Calculated properties

monoclinic KCl2(010) surface (C2/m), 8.6 Å thick layer / DFT-HSE06 / surface energy γ 0.26 J/m^2
orthorhombic BiGa3Pt4Sr2 (C222), neutral vacancy on the gallium sublattice (V_Ga) (4-fold site), 30-atom supercell, elemental reference states / r2SCAN+SOC (remark: doubtful: it includes the strain energy of another functional's geometry) / defect formation energy 0.61 eV
cubic iron disilicide(110) surface (Fm-3m), 9.4 Å thick layer / PET-OMAD-S (machine-learned potential) / surface energy γ 1.80 J/m^2
monoclinic Sc4GeO8(100) surface (C2/m), 5.0 Å thick layer / HSEsol / calculated band gap Eg 4.25 eV
tetragonal MoCs2OF5 (I4mm) / r2SCAN+D3(BJ) (remark: doubtful: it includes the strain energy of another functional's geometry) / formation energy -2.91 eV atom⁻¹
berndtite (tin disulfide) (P-3m1), selenium-for-tin substitution (Se_Sn), 1 in every 9 substituted / DFT-r2SCAN (remark: doubtful: it includes the strain energy of another functional's geometry) / energy of substitution 2.61 eV
orthorhombic ordered Mg3Si0.5Ge1.5 (Amm2) / PET-OMAD-S (machine-learned potential) / VRH shear modulus G 23.59 GPa / VRH Young's modulus 61.81 GPa / Γ-point frequency of the computational cell's topmost phonon branch 308.4 cm⁻¹ / formation energy referenced to the P4/mbm phases of Mg3Si2 and Mg3Ge2 1.820 meV/atom / νH 0.310 / speed of sound (longitudinal, polycrystalline) 5.079 km s⁻¹
triclinic Nb2Mg2O7 (P-1), neutral interstitial niobium (Nb_i), 44-atom supercell, elemental reference states / AM05 (remark: doubtful: it includes the strain energy of another functional's geometry) / defect formation energy 1.77 eV
monoclinic AlInCu2S2Se2 (C2) / PET-OMat-S (machine-learned potential) / mean atomic volume 21.8 A^3/atom
rhombohedral Cu3Ca (R-3m) / DFT-r2SCAN / a 4.126 angstrom / cell length c 14.74 angstrom / crystallographic density Dx 5.291 g/cm³ / mean nearest-neighbour distance 2.524 angstrom / min. internuclear distance 2.415 angstrom
tetragonal PdCaF4 (I4/mcm), strontium-for-calcium substitution (Sr_Ca), 1 in every 4 substituted / evGW@r2SCAN (remark: doubtful) / calculated largest energy gap near the Fermi level 6.265 eV
tetragonal PtFeHf2Sb2(110) surface (I-42d), 6.6 Å thick layer / LDA+U (remark: doubtful: it includes the strain energy of another functional's geometry) / surface energy γ 1.70 J/m^2
monoclinic NbTaLa2O8 (C2) / optB88-vdW (remark: doubtful) / hole effective mass (harmonic mean over directions) 1.971 m₀
monoclinic BiTeSe4 (P2/m), 2D sheet, 2-layer slab / r2SCAN+D3(BJ) / work function Φ 5.83 eV
hexagonal Nb2ScB6 (P6/mmm) / DFT-r2SCAN / near-Fermi-level density of states (DOS, window half-width ≈ 0.2 eV) 0.210 states/eV per atom
Zr6C3N2 (C2/m), neutral N vacancy, 33-atom cell, from the pure elements / DFT (LDA) (remark: doubtful: it includes the strain energy of another functional's geometry) / defect formation energy 4.53 eV
SiTe2 (C2/c) / HSE06+D3(BJ) / mean atomic volume 31.0 A^3/atom
SrAlSi2 (P-3m1), Sn substituting for Al, 12.5% Sn / DFT-r2SCAN / a 4.142 angstrom / cell length c 12.47 angstrom / average distance from the dopant site to its 4 nearest neighbors 2.629 angstrom / relative change in volume per atom 1.154 %
Pb2CdSTe2 (P-3m1), (11-20) surface, 8.7 Å film / HSEsol / calculated band gap Eg 1.45 eV
delafossite AgInO2 (R-3m) / DFT-HSE06 / calculated largest energy gap near the Fermi level 1.636 eV / calculated gap between the highest occupied and lowest unoccupied levels 1.636 eV [expt.: band gap 2.05 eV (3-layer polytype, powder, diffuse reflectance)]
monoclinic AlZn7 (C2/m), neutral vacancy on the aluminum sublattice (V_Al), aluminum-rich, 32 atoms/cell / DFT-HSE06 (remark: doubtful: it includes the strain energy of another functional's geometry) / defect formation energy 0.01 eV
Cd2HgTe3 (Pmn21), (010) surface, 13.8 Å film / sX-LDA / calculated band gap Eg 1.49 eV
Ti3WCo2 (P4/mmm), (110) surface, 8.6 Å film / DFT-PBEsol / work function Φ 4.40 eV
tetragonal NbTi4Ge3(101) surface (I4/mcm), 11.3 Å thick layer / HSE12s / near-Fermi-level density of states (DOS, window half-width ≈ 0.2 eV) 0.572 states/eV per atom
orthorhombic TlO4Cl(100) surface, 9.3 Å thick layer / DFT (LDA) (remark: doubtful: it includes the strain energy of another functional's geometry) / surface energy γ 0.20 J/m^2
monoclinic Ga4As3Bi (C2), zinc-for-gallium substitution (Zn_Ga) (next to 2 As and 2 Bi), 1 in every 24 substituted / PET-OMat-S (machine-learned potential) / energy of substitution 0.19 eV
tetragonal Ni4ZrP2(001) surface (P42/mnm), 5.3 Å thick layer / DFT-r2SCAN / surface energy γ 2.14 J/m^2
triclinic AuSb2F12 (P-1), neutral vacancy on the fluorine sublattice (V_F) (site 2 of 6), 30-atom supercell, elemental reference states / SevenNet-0 (machine-learned potential) (remark: doubtful: it includes the strain energy of another functional's geometry) / defect formation energy 2.25 eV
monoclinic AuCdZr2 (P21/m) / DFT-r2SCAN / crystallographic density Dx 9.757 g/cm³ / mean nearest-neighbour distance 2.922 angstrom / a 6.509 angstrom / unit-cell edge length b 3.456 angstrom / cell length c 14.89 angstrom / β angle of the conventional unit cell 90.05 degrees
trigonal RuNa2F6 (P-31m), neutral vacancy on the sodium sublattice (V_Na), 27-atom supercell, elemental reference states / DFT-PBEsol / defect formation energy 3.16 eV
hexagonal Ga3ZnY3Ge2 (P-62m) / PET-OMAD-S (machine-learned potential) / B0 74 GPa
triclinic ordered Sn0.25Si0.75 (P1) / DFT-HSE06 / mean atomic volume 21.0 A^3/atom